{"compound": "monoclinic Co5Ga", "space_group": "#12", "method": "r²SCAN", "v_F (rms) [10⁵ m/s]": 4.40, "a-axis plasma frequency [eV]": 5.92, "plasma frequency along the b axis [eV]": 5.94, "ħω_p,c [eV]": 5.32}
{"compound": "olivine-type Fe2SiSe4", "method": "r²SCAN", "thermal-conductivity-weighted median phonon mean free path at room temperature from r2SCAN BTE calculations [nm]": 21.4, "four-phonon scattering rate of heat-carrying phonons normalized to their total rate at room temperature (Boltzmann equation, r2SCAN functional) [%]": 6.2, "r2SCAN lattice thermal conductivity for 50 nm grains normalized to the bulk value at room temperature [%]": 68.8}
{"compound": "rock-salt thorium monocarbide", "space_group": "#225", "method": "phonons alone in r²SCAN, at 300 K", "r2SCAN electron mean free path at room temperature [nm]": 4.9}
{"compound": "4Hc-TaSe2", "space_group": "P63mc", "lab value": "TaSe2 (2H, P63/mmc): density = 8.669 g/cm³", "method": "vdW-DF3-opt2", "ρ_calc [g/cm3]": 8.65, "decomposition energy (negative if stable) [meV atom⁻¹]": -54, "Fermi-level density of states [per eV per atom]": 0.87}
{"compound": "orthorhombic ordered Ga0.2Al0.8Sb", "space_group": "#44", "method": "r²SCAN+rVV10", "volume [Å³/atom]": 29.0}
{"compound": "MgCd3Te4", "space_group": "Amm2", "method": "phonons at Γ and the response to a field (r²SCAN+rVV10)", "total (electronic + ionic) dielectric constant passed to AMSET": 9.5, "effective POP energy [meV]": 22}
{"compound": "orthorhombic ScTi2Pb", "space_group": "#63", "method": "r²SCAN", "bulk elastic modulus [GPa]": 89}
{"compound": "trigonal CaAs2O6", "space_group": "#162", "method": "r²SCAN", "volume [Å³/atom]": 11.5}
{"compound": "orthorhombic Sr3TaAs3O", "space_group": "#62", "method": "phonons at Γ and the response to a field (r²SCAN+rVV10)", "total (electronic + ionic) dielectric constant passed to AMSET": 11.8, "effective POP energy [meV]": 24}
{"compound": "cubic Zr8C4N3", "space_group": "#212", "method": "r²SCAN+rVV10", "volume [Å³/atom]": 13.5}
{"compound": "3R-silver gallium oxide", "method": "Slack's formula on r²SCAN's elastic constants", "lattice thermal conductivity at room temperature from the Slack model [W/m·K]": 4.03}
{"compound": "triclinic HgTeO3 (mercury(II) tellurite)", "space_group": "#2", "system": "gap: HSE06, wavelength: 589, thickness: 500", "method": "r²SCAN with independent particles and HSE06's gap", "polarization anisotropy of the absorption onset [eV]": 0.11, "absorption coefficient at 589 nm [per μm]": 0.00, "maximum theoretical power conversion efficiency (PCE) of a solar absorber layer 500 nm thick [%]": 0.1, "ion-clamped dielectric constant within the independent-particle approximation (IPA)": 4.56, "V-number": 20.8}
{"compound": "tetragonal Cd5OS4(100) slab", "space_group": "#119", "method": "r²SCAN", "surface energy per unit area [J m⁻²]": 0.48}
{"compound": "monoclinic Na3Cu2FeO6", "space_group": "#12", "method": "r²SCAN+U", "shear elastic modulus [GPa]": 58, "modulus of elasticity [GPa]": 143}
{"compound": "orthorhombic Sc5Se3(011) slab", "space_group": "#62", "method": "r²SCAN", "surface energy per unit area [J m⁻²]": 0.68}
{"compound": "orthorhombic Sc5Ir2Ga5", "space_group": "#71", "method": "r²SCAN", "formation energy [eV atom⁻¹]": -0.81}
{"compound": "hexagonal CaPtP", "space_group": "#194", "method": "r²SCAN+rVV10", "ρ_calc [g/cm3]": 7.48, "decomposition energy (negative if stable) [meV atom⁻¹]": 31, "atomization energy per atom [eV atom⁻¹]": 5.20, "Fermi-level density of states [per eV per atom]": 0.46}
{"compound": "monoclinic MgGa2SnN4", "space_group": "#7", "method": "r²SCAN+rVV10", "shear elastic modulus [GPa]": 85, "modulus of elasticity [GPa]": 219}
{"compound": "MgSc2O4", "space_group": "Pnma", "method": "r²SCAN", "volume [Å³/atom]": 10.9}
{"compound": "rhombohedral lead metaniobate(13-41) slab", "space_group": "#160", "method": "r²SCAN", "remark": "perhaps lowered by a distortion", "surface energy per unit area [J m⁻²]": 0.85}
{"compound": "monoclinic Ca4Ni2RuC5(111) slab", "space_group": "#5", "system": "treated as non-magnetic", "method": "r²SCAN", "surface energy per unit area [J m⁻²]": 1.02}
{"compound": "orthorhombic silver chromate", "lab value": "band gap = 1.75 eV (powder)", "method": "HSE06", "calculated minimum direct energy gap [eV]": 2.49, "calculated band gap including spin-orbit coupling [eV]": 2.36}
{"compound": "BaBAsO5", "space_group": "P3121", "method": "Boltzmann equation in r²SCAN", "fractional contribution of intermode tunnelling to κ_ph at room temperature from the phonon Boltzmann equation in r2SCAN [%]": 33.51, "r2SCAN Boltzmann-transport lattice thermal conductivity anisotropy (highest/lowest direction) at room temperature": 3.33, "lattice thermal conductivity along the least conductive direction at room temperature (BTE, r2SCAN) [W/m·K]": 0.83, "mean fractional phonon linewidth at room temperature from r²SCAN Boltzmann transport calculations [%]": 6.02, "direction-averaged lattice contribution to the thermal conductivity at room temperature from Boltzmann transport theory at the r2SCAN level [W/m·K]": 1.47}
{"compound": "chalcopyrite zinc germanium arsenide", "space_group": "#122", "method": "r²SCAN+rVV10", "net magnetic moment μ [Bohr magnetons per atom]": 0.00}
{"compound": "CaCdSi2P4", "space_group": "I-4", "method": "r²SCANh", "calculated minimum direct energy gap [eV]": 1.70, "calculated band gap including spin-orbit coupling [eV]": 1.70, "ρ_calc [g/cm3]": 3.17, "decomposition energy (negative if stable) [meV atom⁻¹]": 78}
{"compound": "BaMg3Hg2", "space_group": "C2/m", "method": "PBEsol", "line resistivity at 8 nm linewidth and 300 K (square cross-section) [μΩ·cm]": 38.7}
{"compound": "InAlBi2", "space_group": "I-42d", "method": "r²SCAN", "volume [Å³/atom]": 35.2}
{"compound": "triclinic SrNb4VO12", "space_group": "#1", "method": "r²SCAN+U", "remark": "without scattering by spins", "lattice thermal conductivity along the a axis at room temperature from the Boltzmann transport equation with r2SCAN+U [W/m·K]": 4.06, "b-axis κ_L at room temperature from the phonon BTE with r2SCAN+U [W/m·K]": 3.61, "κ_L along c at room temperature (r2SCAN+U, phonon BTE) [W/m·K]": 2.61, "lattice thermal conductivity along the most conductive direction at room temperature (BTE, r2SCAN+U) [W/m·K]": 4.07, "r2SCAN+U BTE mean phonon thermal conductivity at room temperature neglecting phonon-isotope scattering [W/m·K]": 3.43}
{"compound": "tetragonal ordered CdTe0.875S0.125", "space_group": "#111", "system": "light: sun, lifetime: 1, gap: HSE06, bands: semilocal", "method": "AMSET (on r²SCAN's bands)", "electron mobility in the cell [cm² V⁻¹ s⁻¹]": 597.8, "hole mobility in the cell [cm² V⁻¹ s⁻¹]": 42.1}
{"compound": "orthorhombic Ti2AlSi3", "space_group": "#38", "method": "r²SCAN+rVV10", "formation energy [eV atom⁻¹]": -0.57}
{"compound": "rhombohedral Y3IrO6", "space_group": "#148", "method": "r²SCAN", "ρ_calc [g/cm3]": 6.83, "decomposition energy (negative if stable) [meV atom⁻¹]": 78, "atomization energy per atom [eV atom⁻¹]": 6.70}
{"compound": "tetragonal GaBi2Te", "space_group": "#123", "method": "r²SCAN+rVV10", "bulk elastic modulus [GPa]": 50}